DFT results

crystal  symmetry  case  functional  remark  enthalpy of formation [eV per atom]  measured
tetragonal gallium aluminum arsenide (Ga₄AlAs₅)  I4̄m2  -  PET-MAD-S 1.6 (machine-learned potential)  -  -0.5  -
Sr2PbZrO6  Fm-3m  -  DFT-LDA  -  -2.8  -
monoclinic lanthanum manganese iron boride (La₂Mn₁₃Fe₄B₂)  C2/m  -  GGA-PBE  -  0.0  -
GaAl3O6  Cm  -  r2SCAN+D4  doubtful: it includes the strain energy of another functional's geometry  -3.1  -
rhombohedral NaF₂H  R3̄m  -  revTPSS  -  -2.1  formation enthalpy = -2.385 eV/atom (298.15 K, evaluated thermochemical table)
orthorhombic In₄AlSb₄As  Imm2  -  rev-vdW-DF2  -  -0.1  -
In2AlGaO6  Cm  -  MACE-MPA-0+D3(BJ) (machine-learned potential)  -  -2.1  -
rhombohedral HgB₂TiO₆  R3̄  -  MACE-MPA-0 (machine-learned potential)  -  -2.3  -
orthorhombic InB₃N₄  Imm2  -  PBE+D3(BJ)  -  -0.1  -
tetragonal lanthanum aluminum antimonide (La₆AlSb)  P4/mmm  -  r²SCAN  -  -0.5  -
rhombohedral TiCrCN  R3m  -  r²SCAN  not the ground state  -0.9  -
m-HfO₂  -  -  DFT-LDA  doubtful: it includes the strain energy of another functional's geometry  -4.0  formation enthalpy = -1145 kJ/mol (298 K, Barin thermochemical tables)
trigonal SnSSe  P3m1  10% unlike-species pairs, P3m1 ordering  rev-vdW-DF2  -  -0.4  -
hexagonal neodymium iron nickel boride (Nd₃Fe₄Ni₉B₂)  P6/mmm  -  GGA-PBE  -  -0.3  -
cubic ThPb intermetallic  Pm3̄m  -  r2SCAN+SOC  doubtful: it includes the strain energy of another functional's geometry  -0.3  -
monoclinic GeSnO₄  P2₁  -  DFT-LDA  doubtful: it includes the strain energy of another functional's geometry  -1.7  -